We ran rMS-RPBEl on Au₃Al [Pm-3m] and found that its atomic volume is 17 Å³/atom.
We ran rVV10 on TiZrHfS₆ [P3m1] (uniaxial [11-20] strain of -0.75%) and found that its atomic volume is 22 Å³/atom.
Measurements on unstrained IrTi (P4/mmm) find a volume of 14.74 Å³/atom (diffraction). When IrTi [Cmmm] (under biaxial strain of -1.5% in the (001) plane) is calculated with optB86b-vdW, the atomic volume is 15 Å³/atom.
We ran DFT-HSE06 on In₃MgBa [I-4m2] and found that its atomic volume is 30 Å³/atom.
When SnSr₄Te₅ [I4/mmm] (uniaxial [001] strain of +1.5%) is calculated with WC, the atomic volume is 36 Å³/atom.
We ran DFT-PBEsol on GaMo₂C MAX phase (uniaxial [1-100] strain of -2%) and found that its atomic volume is 13 Å³/atom.
We ran DFT-HSE06 on Al₇Ag [Pmmm] and found that its atomic volume is 17 Å³/atom.
We ran DFT-HSE06 on Au₃CuTa₄Zr₄ [I4mm] and found that its atomic volume is 19 Å³/atom.